Computed values

crystal & symmetry & theory & atomic volume [Å³ per atom] & observed \\
\hline
Cr2O3 & R-3 & r2SCAN+U & 10.1 & Cr2O3 (R-3c): volume 9.65 Å³/atom (diffraction) \\
LiFePdF6 & R3 & r2SCAN+U & 12.4 & - \\
antifluorite Ca2Ge & - & DFT (PBE) & 31.2 & Ca2Ge (P63mc): volume 31.39 Å³/atom (diffraction) \\
K2NaMnH5 & I4/mcm & DFT (r2SCAN) & 17.2 & - \\
LiBe(CO3)F & P31c & hybrid DFT (HSE06) & 11.9 & - \\
Mn2O3 & Pca21 & r2SCAN+U & 9.9 & Mn2O3 (Ia-3): volume 10.43 Å³/atom (diffraction) \\
Ni3Cu & P4/nmm & DFT (r2SCAN) & 10.7 & - \\
Bi2Si2O7 & P-1 & DFT (r2SCAN) & 13.5 & - \\
Na13Hg5 & P-3m1 & DFT (PBE) & 28.6 & - \\
PrBi2O4Br & P4/mmm & r2SCAN+rVV10 & 18.0 & volume 17.89 Å³/atom (diffraction) \\
RhSCl & F-43m & r2SCAN+rVV10 & 20.5 & - \\
Cs2TiP2 & Ibam & DFT (PBE) & 36.0 & - \\
BiMgO2Cl & P4mm & r2SCAN+rVV10 & 17.8 & - \\
calcite-type ScBO3 & R-3c & DFT (r2SCAN) & 10.0 & volume 9.93 Å³/atom (diffraction) \\
BiPt2TeBr2 & Pmmm & r2SCAN+rVV10 & 27.6 & - \\
Mn6RhGa & P4/mmm & DFT (r2SCAN) & 14.3 & - \\
Mn2Se3 & R-3c & DFT (r2SCAN) & 21.1 & - \\
V2SiO4 & Fd-3m & DFT (PBE) & 9.9 & - \\
Li2MgGeS4 & Pmn2_1 & DFT (r2SCAN) & 20.8 & - \\
Th2Pd2Sn & P4/mbm & DFT (r2SCAN) & 24.0 & - \\
KBF4 & I-42m & DFT (PBE) & 16.6 & KBF4 (Pnma): volume 11.61 Å³/atom (diffraction) \\
LaCoGe3 & I4mm & DFT (r2SCAN) & 18.6 & volume 18.67 Å³/atom (diffraction) \\
Mn2OF5 & P1 & r2SCAN+U & 11.5 & - \\
cinnabar-type HgSe & P3221 & r2SCAN+rVV10 & 26.1 & HgSe (F-43m): volume 28.15 Å³/atom (diffraction) \\